First-principles data

According to DFT-PBE, a neutral As-on-Al antisite (site 1 of 2) in Ga2AlAs2Sb (Cm) (36-atom cell) has an average outward displacement of the defect's nearest neighbors of 0.118 Å and a largest atomic shift in the host crystal of 0.172 Å. At the SevenNet-0 (machine-learned potential) level, P at the O position in beta-TaNO (substituted fraction x = 1/8) shows a ΔE_sub of 6.68 eV. At the DFT-r2SCAN level, the (11-20) surface of ScP (P63/mmc) (5.5 Å film) shows a VBM depth below vacuum of 4.22 eV. According to DFT (LDA), a 2D form of niobium diselenide (NbSe₂) (P6₃/mmc, No. 194) (layer count 4) has a cleavage energy of 0.39 J/m². According to DFT-PBEsol, GaAlSe₃ (R3c, No. 161) has an elastic stiffness c44 of 24.68 GPa and a highest Γ-point phonon frequency of the simulation cell of 306.2 1/cm. At the SevenNet-l3i5 (machine-learned potential) level, Sn at the In position in InGaAlAs₃ (P3m1, No. 156) (substituted fraction x = 1/4) shows a ΔE_sub of 0.45 eV. According to PBE+D3(BJ), the ordered Sn₀.₂₅Si₀.₂₅Ge₀.₅ (112̄0) surface (R3m, No. 160) (slab thickness 6.2 Å, H-passivated) has an electron affinity χ of 3.21 eV. According to DFT-PBE, the (010) facet of molybdenum nickel boride (Mo₂NiB₂) (Immm, No. 71) (4.5 Å thick) (remark: doubtful: it includes the strain energy of another functional's geometry) has a γ_surf of 2.86 J/m². Measurements on Ag (Fm-3m) find a mean surface energy of 1.14 J/m². At the MS2 level, the (0001) surface of 4H-Ag (P63/mmc) (7.1 Å film) (remark: doubtful: it includes the strain energy of another functional's geometry) shows a γ_surf of 1.01 J/m². At the DFT-r2SCAN level, Nb₂CN (Imm2, No. 44) shows a volume per atom of 11.2 Å3/atom. At the DFT-PBE level, the ordered Ge₀.₅Si₀.₅O₂ (100) surface (Pmn2₁, No. 31) (7.0 Å thick) (remark: doubtful: it includes the strain energy of another functional's geometry) shows a γ_surf of 2.17 J/m². According to DFT-PBEsol, the neutral O vacancy in a sheet of niobium dioxide (NbO₂) (+1% in-plane biaxial strain, 36-atom supercell) (remark: doubtful) has a density of states within about 0.4 eV of the Fermi energy of 0.363 states/eV per atom. At the DFT-PBE level, the (001) surface of Ni2Cu3 (C2/m) (4.0 Å film) shows a γ_surf of 2.29 J/m². At the DFT (LDA) level, the Mn₃Ga (0001) surface (P6₃/mmc, No. 194) (4.0 Å thick) shows a density of states within about 0.2 eV of the Fermi energy of 1.230 states/eV per atom, a spin polarisation in the vicinity of the Fermi level of 21.62 % and a largest on-site spin moment of 0.214 μ_B. According to DFT-PBE, Cr at the Mo position in MoNbSe₄ (P6̄m2, No. 187) (substituted fraction x = 1/4) (remark: doubtful: it includes the strain energy of another functional's geometry) has a ΔE_sub of 0.91 eV. At the DFT-PBEsol level, CaSbAsO₆ (P312, No. 149) shows a bulk modulus B0 of 114 GPa. According to DFT-r2SCAN, the Cd₂HgSTe₂ (010) surface (Imm2, No. 44) (4.5 Å thick) has an average nearest-neighbour interatomic distance of 2.632 Å, an extent of the slab's atomic coordinates along the surface normal of 3.542 Å and a shortest interatomic contact of 2.475 Å. According to DFT-PBEsol, the monoclinic zirconium dioxide (001) surface (P2₁/c, No. 14) (5.3 Å thick) has a VBM depth below vacuum of 7.09 eV. At the PBE0@PBE level, a 2D form of BiSbSTe₂ (R3m, No. 160) (1-layer) (remark: doubtful) shows a VBM depth below vacuum of 5.62 eV. Experimentally, FeB (Pnma) has a work function of 3.6 eV. At the DFT (LDA) level, the (001) facet of iron monoboride (FeB) (Cmcm, No. 63) (5.9 Å thick) shows a workfunction of 5.33 eV. In experiments on ZrGeTe4 (Cmc21), the volume is 29.04 Å³/atom (150 K, diffraction). At the DFT-PBE level, ZrGeTe₄ (Cmc2₁, No. 36) shows a volume per atom of 32.2 Å3/atom. According to DFT-PBE, the (001) surface of Fe2TeO6 (P42/mnm) (13.4 Å film) (remark: not the ground state) has an average nearest-neighbour interatomic distance of 1.900 Å, an extent of the slab's atomic coordinates along the surface normal of 11.83 Å and a shortest interatomic contact of 1.839 Å. At the DFT-PBE level, MoP (P63/mmc) shows a density of states within about 0.2 eV of the Fermi energy of 0.445 states/eV per atom and a ⟨vF⟩ of 5.806 10⁵ m/s. At the DFT-PBE level, the Co₂Ag₂Al₃ (010) surface (Cm, No. 8) (4.3 Å thick) shows an average nearest-neighbour interatomic distance of 2.441 Å, an extent of the slab's atomic coordinates along the surface normal of 3.087 Å and a shortest interatomic contact of 2.156 Å.